Calculations on triclinic CaHPO4 [P1, No. 1] with HSE06 yield a computed lowest direct bandgap of 7.38 eV. Calculations on monoclinic dysprosium niobium oxide (DyNbO4) [C2/c, No. 15] with HSE06 (remark: 4f levels left out) yield a computed lowest direct bandgap of 5.43 eV and a computed band-gap energy (incl. SOC) of 5.27 eV. In the lab, it shows a band gap of 4.93 eV (monoclinic fergusonite, powder, UV-vis diffuse reflectance) and an optical gap of 4.93 eV (from a fit with excitons, not a Tauc plot, at room temperature, by diffuse reflectance, on a powder). With HSE06, we obtain for orthorhombic cesium lead telluride (Cs2PbTe2) [Ibam, No. 72] a computed lowest direct bandgap of 2.16 eV and a computed band-gap energy (incl. SOC) of 1.80 eV. Calculations on trigonal CdSrSbH [P3m1, No. 156] with HSE06 yield a computed lowest direct bandgap of 1.99 eV.